DFT results

crystal  space group  system  method  remark  result  measured
15R-SiC  R3m  +1.6% uniaxial strain along [11-20]  non-SCC DFTB (tight binding)  without LO-TO splitting  highest phonon wavenumber at q = 0 (without LO–TO splitting) 794 1/cm  unstrained SiC (15R, R3m): highest zone-centre phonon = 965 cm⁻¹ (Raman)
CuAu₂In  P4/mmm, tetragonal  -  HSE06  doubtful: it includes the strain energy of another functional's geometry  formation energy -0.1 eV per atom  -
CdSnGe₂O₆  R3, rhombohedral  -  rVV10  doubtful: it relaxed to a cell whose proportions differ from the given one's by over 8%  minimum optical phonon frequency ω_min at the Γ point (imaginary modes negative) 81.27 1/cm  -
Y₂Pt₃PdAl₂  P3m1, trigonal  -  AM05  -  mean atomic volume 18 A^3/atom  -
Sr₃ZnGa₃Si₂  P6̄2m, hexagonal  -  PBEsol+D3(BJ)  -  electronic density of states near the Fermi level (within about 0.2 eV) 0.375 states/eV per atom  -
BiAsOS₂  Ima2, orthorhombic  -  GGA-PBEsol  doubtful  average high-frequency dielectric constant 18.93; n_∞ (orientational average) 4.350  -
Ruddlesden-Popper Ba₂ZrO₄  -  at 9 GPa  GGA-PBEsol  -  mean atomic volume 16 A^3/atom  Ba2ZrO4 (I4/mmm) at ambient pressure: volume = 17.16 Å³/atom (diffraction)
MgHgS₂  P4̄m2, tetragonal  [100] axis strained uniaxially by -3%  PET-OMAD-S (machine-learned potential)  -  mean atomic volume 24 A^3/atom  -
Ge₄SeTe₃  Cmmm, orthorhombic  -  r²SCAN50  doubtful: the k-mesh, or the interpolation on it, may be too coarse  calculated bandgap 1.7 eV  -
Fe₂InPb  Imm2, orthorhombic  -  PET-OMat-S (machine-learned potential)  -  incompressibility 72 GPa  -
cobalt disilicide (CoSi₂)  I4/mcm, tetragonal  -  SCAN+rVV10  -  electronic density of states near the Fermi level (within about 0.2 eV) 0.312 states/eV per atom  -
Cu₂HgGeSe₂Te₂  Fmm2, orthorhombic  -  GGA-PBEsol  without LO-TO splitting  highest phonon wavenumber at q = 0 (without LO–TO splitting) 238 1/cm  -
Mg₂NiCu₃  R3̄m, rhombohedral  -  LDA  -  electronic density of states near the Fermi level (within about 0.2 eV) 0.344 states/eV per atom  -
Ta₂P  P6̄2m, hexagonal  -  PET-OMat-S (machine-learned potential)  -  mean atomic volume 16 A^3/atom  -
CaNi₂Si₂N  I4/mmm, tetragonal  -  r²SCAN  -  mean atomic volume 14 A^3/atom  -
In₂AlGaB₂N₆  P1, triclinic  -  r²SCAN  -  mean atomic volume 11 A^3/atom  -